{"compound": "Cu2HgGeS2Se2", "space_group": "Fmm2", "system": "(110) surface, 11.2 Å film", "method": "LDA", "remark": "doubtful: it includes the strain energy of another functional's geometry", "γ_surf [J/m^2]": 0.7}
{"compound": "Ca5Ir3O12", "space_group": "P-62m", "system": "sodium atom occupying an iridium lattice site, 1 in 6", "method": "PBEsol", "energy of substitution [eV]": 1.5}
{"compound": "V2AlN", "space_group": "P63/mmc", "system": "neutral V vacancy, 32-atom cell", "method": "HSE06", "N(E) within ~0.4 eV of EF [states/eV per atom]": 0.428}
{"compound": "Hf2Ni4ZnGa", "space_group": "P-3m1", "method": "HSE06", "remark": "doubtful: it includes the strain energy of another functional's geometry", "heat of formation [eV atom⁻¹]": -0.5}
{"compound": "Ti3NbRu4", "space_group": "P4/mmm", "system": "(110) facet, 10.8 Å film", "method": "GAM", "N(E) within ~0.2 eV of EF [states/eV per atom]": 0.709}
{"compound": "thortveitite-type indium germanate", "system": "ruthenium atom occupying an indium lattice site, 1 in 6", "method": "HISS", "remark": "doubtful", "calculated maximum gap around the Fermi energy [eV]": 3.155, "measured": "undoped In2Ge2O7 (C2/m): band gap = 4.43 eV"}
{"compound": "TiAl2", "space_group": "Pmmn", "system": "(100) facet, 7.7 Å film", "method": "LDA", "remark": "doubtful: it includes the strain energy of another functional's geometry", "γ_surf [J/m^2]": 1.6}
{"compound": "Ba3Al2Sn2", "space_group": "Immm", "method": "r2SCAN", "cell volume per atom [Å³ per atom]": 36, "measured": "volume = 35.41 Å³/atom (diffraction)"}
{"compound": "ThIrAl", "space_group": "P31m", "system": "nickel atom occupying an iridium lattice site (next to 3 Al and 6 Th), 1 in 9", "method": "r2SCAN+rVV10", "N(E) within ~0.4 eV of EF [states/eV per atom]": 0.578}
{"compound": "cubic Laves phase TiCo2", "system": "silver atom occupying a titanium lattice site, 1 in 16", "method": "r2SCAN-L", "N(E) within ~0.4 eV of EF [states/eV per atom]": 1.373}
{"compound": "Ba3FeTa2O9", "space_group": "P-3m1", "system": "neutral O vacancy (next to 1 Fe and 1 Ta), 30-atom cell", "method": "HSE06", "N(E) within ~0.4 eV of EF [states/eV per atom]": 0.042, "electron spin polarization in an energy window around EF [%]": -5.51, "total spin magnetic moment of the cell [Bohr magnetons]": 7.991, "maximum atom-resolved spin moment [Bohr magnetons]": 3.618}
{"compound": "Ni3Ga2Al", "space_group": "P4/mmm", "system": "(110) facet, 4.0 Å film", "method": "r2SCAN+rVV10", "γ_surf [J/m^2]": 1.7}
{"compound": "Ru4RhPt3", "space_group": "P4mm", "system": "(110) facet, 9.5 Å film", "method": "PET-OMAD-S (machine-learned potential)", "γ_surf [J/m^2]": 2.8}
{"compound": "Bi2SSeTe", "space_group": "P21/m", "method": "rev-vdW-DF2", "calculated E_gap [eV]": 0.2}
{"compound": "Sc2GaAl3N6", "space_group": "P4mm", "system": "Pb substituting for Al (site 3 of 3), 1 in 12", "method": "AM05", "remark": "doubtful: it includes the strain energy of another functional's geometry", "energy of substitution [eV]": 6.5}
{"compound": "HfPt2S3Se3", "space_group": "P3m1", "system": "bismuth atom occupying a selenium lattice site (site 2 of 3), 1 in 12", "method": "PBEsol", "remark": "doubtful", "total spin magnetic moment of the cell [Bohr magnetons]": 0.051, "maximum atom-resolved spin moment [Bohr magnetons]": 0.019}
{"compound": "VMoNbS6", "system": "2D slab", "method": "HSE06", "electron affinity χ [eV]": 5.8}
{"compound": "HfZrSn2S8", "space_group": "I-4m2", "system": "(100) facet, 4.2 Å film", "method": "HSE06", "electron affinity χ [eV]": 4.0}
{"compound": "CsAgTeCl6", "space_group": "P312", "system": "(11-20) surface, 10.4 Å film", "method": "HISS", "calculated direct gap Eg,dir [eV]": 3.342}
{"compound": "Sc3AlN2", "space_group": "P63/mmc", "system": "sulfur atom occupying a nitrogen lattice site, 1 in 16", "method": "PBEsol", "N(E) within ~0.4 eV of EF [states/eV per atom]": 0.381}
{"compound": "Y5Ir3", "space_group": "Cc", "system": "neutral Ir-on-Y antisite (6-fold site), 32-atom cell", "method": "r2SCAN", "N(E) within ~0.4 eV of EF [states/eV per atom]": 0.610}
{"compound": "Ba3SiS2O3", "space_group": "R3m", "method": "PBEsol", "remark": "doubtful: the cell and its end members may not have kept one structure", "excess enthalpy over a mechanical mixture of P-43m Ba3SiO5 and P-43m Ba3SiS5 [meV atom⁻¹]": 4.234}
{"compound": "Y2Rh3Au", "space_group": "R-3m", "method": "r2SCAN+SOC", "N(E) within ~0.4 eV of EF [states/eV per atom]": 0.736}
{"compound": "Mg4Ag2Au4InHg", "space_group": "P2/m", "method": "GAM", "N(E) within ~0.4 eV of EF [states/eV per atom]": 0.269, "excess enthalpy over a mechanical mixture of P2/m Mg4Ag6InHg and P2/m Mg4Au6InHg [meV atom⁻¹]": -19.35}
{"compound": "Ge3Si2C", "space_group": "I-4m2", "method": "LDA", "remark": "without LO-TO splitting", "top zone-centre optical mode [1/cm]": 560}
{"compound": "ZrTi2N3", "space_group": "P-3m1", "system": "phosphorus atom occupying a nitrogen lattice site (site 4 of 4), 1 in 24", "method": "HSE06", "energy of substitution [eV]": 4.3}
{"compound": "TiIrGe", "space_group": "Pnma", "method": "HSE06", "cell volume per atom [Å³ per atom]": 15}
{"compound": "elpasolite-type K2LiFeF6", "space_group": "Fm-3m", "system": "bromine atom occupying a fluorine lattice site, 1 in 24", "method": "LDA+U", "total spin magnetic moment of the cell [Bohr magnetons]": 20, "maximum atom-resolved spin moment [Bohr magnetons]": 4.285}
{"compound": "Sr3RuC4", "space_group": "C2/m", "system": "(010) facet, 7.5 Å film", "method": "HSE06", "work function [eV]": 2.4}
{"compound": "YScCSe", "space_group": "R3m", "system": "(11-20) surface, 3.6 Å film", "method": "HSE06", "⟨dNN⟩ [angstrom]": 2.270, "z_max − z_min of the slab's atomic positions [angstrom]": 2.894, "closest atom–atom distance [angstrom]": 2.094}
{"compound": "ZrNi2Si2", "space_group": "I4/mmm", "system": "iridium atom occupying a silicon lattice site, 1 in 10", "method": "r2SCAN+rVV10+SOC", "N(E) within ~0.4 eV of EF [states/eV per atom]": 0.587}
{"compound": "Sn3Ge2S2Se8", "space_group": "Cm", "system": "sheet, 2 layers", "method": "rVV10", "energy of cleavage [J/m^2]": 0.4}